{"compound": "CaFeC", "space_group": "P4/nmm", "method": "PET-OMat-S (machine-learned potential)", "volume [Å³/atom]": 16.4}
{"compound": "Ca2Ga2O5", "space_group": "Ima2", "system": "-1% (001) biaxial strain", "method": "GW (G0W0 from HSE06)", "calculated smallest valence-to-conduction band gap at the same k-point [eV]": 5.017}
{"compound": "C22H12N2O2S", "space_group": "P-1", "system": "under an applied pressure of 3 GPa", "method": "DSH", "calculated VBM–CBM gap [eV]": 1.72}
{"compound": "InMg2N4Sb", "space_group": "Pmn21", "method": "GW (G0W0 from PBEsol)", "calculated smallest valence-to-conduction band gap at the same k-point [eV]": 2.022}
{"compound": "C6H8Cl6Cu2N4", "space_group": "P-1", "system": "-1.6% (001) biaxial strain", "method": "rVV10", "remark": "not the ground state", "volume [Å³/atom]": 12.8, "lab value": "unstrained C6H8Cl6Cu2N4 (P-1): volume = 13.16 Å³/atom (293 K, diffraction)"}
{"compound": "L12 Al3Zr", "space_group": "Pm-3m", "method": "GGA-PBEsol", "Poisson's ratio (Voigt–Reuss–Hill average)": 0.232, "isotropic aggregate VP [km/s]": 6.946, "polycrystalline shear wave velocity [km/s]": 4.102, "Debye temperature ΘD from the average sound velocity [K]": 527.4, "lab value": "Al3Zr (I4/mmm): Poisson's ratio = 0.19 (single crystal), Debye temperature = 575 K (from elastic constants, from measured room-temperature elastic constants)"}
{"compound": "1T-MoS2", "system": "under an applied pressure of 4 GPa", "method": "r²SCAN+D3(BJ)", "volume [Å³/atom]": 16.5, "lab value": "MoS2 (R3m) at ambient pressure: volume = 17.61 Å³/atom (diffraction)"}
{"compound": "AsAt3P2Sr6", "space_group": "C2/m", "system": "ε_[100] = +1%, uniaxial", "method": "HSE06 hybrid DFT", "calculated smallest valence-to-conduction band gap at the same k-point [eV]": 2.218}
{"compound": "Co3CuNi2Ta2", "space_group": "Cmmm", "method": "HSE06 hybrid DFT", "ΔHf [eV per atom]": 0.07}
{"compound": "Mg2GaBiO6", "space_group": "R3", "method": "MACE-MPA-0 (machine-learned potential)", "bulk modulus B [GPa]": 151}
{"compound": "ordered Mg0.25Cd0.75Te", "space_group": "I-42m", "system": "+0.75% (110) biaxial strain", "method": "GGA-PBEsol", "harmonic mean of the directional hole effective masses [m_e]": 0.220, "strain energy [meV atom⁻¹]": 0.635, "average in-plane stress (tensile positive) [GPa]": 0.470}
{"compound": "C10H8Cl2F2N2Pt", "space_group": "P-1", "system": "under an applied pressure of 0.5 GPa", "method": "r²SCAN+D3(BJ)", "electron effective mass [m_e]": 2.13}
{"compound": "LaO6Pb2Ta", "space_group": "R-3", "method": "GGA-PBEsol", "ΔHf [eV per atom]": -2.39}
{"compound": "La2NiO6Sn", "space_group": "P4/mmm", "system": "under an applied pressure of 6 GPa", "method": "r2SCAN meta-GGA", "ΔV/V0 [%]": -3.115}
{"compound": "HfNTa2", "space_group": "Cmc21", "method": "MACE-MPA-0 (machine-learned potential)", "remark": "doubtful: it relaxed to a cell whose proportions differ from the given one's by over 8%", "lowest Γ-point phonon frequency excluding acoustic modes (imaginary reported as negative) [cm-1]": 52.89}
{"compound": "AlIr2Zn", "space_group": "P42/mmc", "method": "MACE-MPA-0 (machine-learned potential)", "arithmetic mean of the Voigt and Reuss shear moduli [GPa]": 110.4, "Young's modulus (Voigt–Reuss–Hill average) [GPa]": 285.8, "highest Gamma-point phonon wavenumber of the calculated cell [cm-1]": 339.0, "relative energy E_rel (reference: Fm-3m ordering) [meV atom⁻¹]": 20.75, "Poisson's ratio (Voigt–Reuss–Hill average)": 0.294, "isotropic aggregate VP [km/s]": 5.127}